formula; space group; case; method; mean atomic volume [Å³ per atom]; experiment
Pt8Ge; I4/mmm; -; optB86b-vdW; 15.4; -
Sc2Te3; Fddd; at 1 GPa; DFT-PBEsol; 27.9; Sc2Te3 (Fddd) at ambient pressure: volume 29.41 Å³/atom (298 K, diffraction)
ordered GeS0.25Se0.25Te0.5; Cmmm; -; DFT-PBEsol; 23.1; -
famatinite-type In0.75Ga0.25As; -; +3% strain applied along the [001] axis; BEEF-vdW; 28.9; -